Calculations on tetragonal CaAg₂SnS₄ (space group I4̄2m, no. 121) with EV93 yield a theoretical band-gap energy of 1.60 eV.
Calculations on triclinic C₁₈H₁₀Cl₂O₂S₂ (space group P1̄, no. 2) (uniaxially strained by +1.5% along [100]) with DFT-r2SCAN yield a theoretical band-gap energy of 1.47 eV. Experimentally, unstrained C18H10Cl2O2S2 (P-1) has an optical gap of 2.08 eV (295 K, optical spectroscopy).
With DFT-PBEsol, we obtain for orthorhombic WTi₃O₈ (space group Immm, no. 71) (biaxially strained by +1.2% in the (001) plane) a theoretical band-gap energy of 0.00 eV.
With DFT-PBEsol, we obtain for monoclinic Ba₂Mn₂Rh₂As₃P (space group C2, no. 5) (at a pressure of 4.5 GPa) a theoretical band-gap energy of 0.00 eV.
With revM06, we obtain for C2H6Zn (space group P21/c) a theoretical band-gap energy of 6.98 eV.
With DFT-PBEsol, we obtain for rhombohedral ordered CdS₀.₅Se₀.₅ (space group R3̄m, no. 166) (sheared by +1.5% between the [11̄00] and [112̄0] axes) a theoretical band-gap energy of 0.00 eV.
Calculations on rhombohedral TiAlN₂ (space group R3̄m, no. 166) with SCAN yield a theoretical band-gap energy of 0.00 eV.
Calculations on rhombohedral Pt₄GeTe₅ (space group R3̄m, no. 166) with HISS yield a theoretical band-gap energy of 0.00 eV.
With DFT-r2SCAN, we obtain for orthorhombic Ta₆CrOsRu₄ (space group Immm, no. 71) (at a pressure of 6 GPa) a theoretical band-gap energy of 0.00 eV.
With mBEEF, we obtain for rhombohedral NiHf (space group R3̄m, no. 166) a theoretical band-gap energy of 0.00 eV.
With AM05, we obtain for rhombohedral Sn₄ZnSe₂Te₃ (space group R3m, no. 160) (fixed Sn₄CdSe₂Te₃ cell) a theoretical band-gap energy of 0.33 eV.
With PBE0-1/3, we obtain for AgAuCl4 (space group C2/m) a theoretical band-gap energy of 3.04 eV.
With DFT-r2SCAN, we obtain for rhombohedral Cs₂Rb₂HgSb₂ (space group R3̄m, no. 166) (biaxially strained by -2% in the (0001) plane) a theoretical band-gap energy of 1.06 eV.
With DFT-HSE06, we obtain for tetragonal Zr₂N (space group I4₁/amd, no. 141) a theoretical band-gap energy of 0.00 eV.
With DFT-HSE06, we obtain for cubic In₆Ga₂N (space group Fm3̄m, no. 225) (fixed Sc₆Ga₂N cell) a theoretical band-gap energy of 0.00 eV.
Calculations on triclinic HfTiZr₂O₂ (space group P1, no. 1) (at a pressure of 1.5 GPa) with DFT-HSE06 yield a theoretical band-gap energy of 0.00 eV.
With DFT-r2SCAN, we obtain for rhombohedral Sr₃FeRuO₈ (space group R3m, no. 160) (remark: doubtful) a theoretical band-gap energy of 0.00 eV.
Calculations on trigonal Zn₇BeSe₇Te (space group P3m1, no. 156) with DFT-HSE06 yield a theoretical band-gap energy of 1.45 eV.
Calculations on monoclinic SrLaZn₂Si₂ (space group C2/c, no. 15) with N12 yield a theoretical band-gap energy of 0.00 eV.
Calculations on In2Si5 (space group R-3m) with WC yield a theoretical band-gap energy of 0.00 eV.
Calculations on hexagonal SrAgBi (space group P6̄m2, no. 187) with MS-PBEl yield a theoretical band-gap energy of 0.00 eV.
With DFT-HSE06, we obtain for rhombohedral CuInSi₂O₆ (space group R3, no. 146) (+1% (0001) biaxial strain, out-of-plane dimension fixed) a theoretical band-gap energy of 2.08 eV.
With MS-PBEl, we obtain for tetragonal Pt₅Ni₂ (space group I4/mmm, no. 139) a theoretical band-gap energy of 0.00 eV.
Calculations on trigonal Sb₂SSe₂ (space group P3̄m1, no. 164) with TM (remark: doubtful: the gap is so narrow that the bands may be crossed or inverted) yield a theoretical band-gap energy of 0.08 eV. In the lab, Sb2SSe2 (alloy, Pnma) shows a band gap of 1.25 eV (nanostructure, optical absorption).
With vdW-DF3-opt2, we obtain for rhombohedral bismuth oxyfluoride (space group R3̄m, no. 166) a theoretical band-gap energy of 2.88 eV. When BiOF (P4/nmm) is measured, the band gap is 3.64 eV.
Calculations on MnCuCoAl (space group F-43m) with HSE12s yield a theoretical band-gap energy of 0.00 eV.
Calculations on InAl3P2As2 (space group R3m) with PBEsol0 yield a theoretical band-gap energy of 2.57 eV.
Calculations on tetragonal Nb₈Re (space group I4/mmm, no. 139) with DFT-r2SCAN yield a theoretical band-gap energy of 0.00 eV.
Calculations on In5N2PAs2 (space group Imm2) with DFT-HSE06 yield a theoretical band-gap energy of 0.00 eV.
Calculations on monoclinic W₂Mo₂S₂Te₅Se (space group Cm, no. 8) (biaxially strained by +3% in the (001) plane) with HSE06+D3 yield a theoretical band-gap energy of 0.89 eV.
Calculations on W2Mo2SeTe7 (space group P3m1) with HSEsol yield a theoretical band-gap energy of 0.83 eV.
Calculations on monoclinic FeIr₄ (space group C2/m, no. 12) (-3% (001) biaxial strain, out-of-plane dimension fixed) with DFT-HSE06 yield a theoretical band-gap energy of 0.00 eV.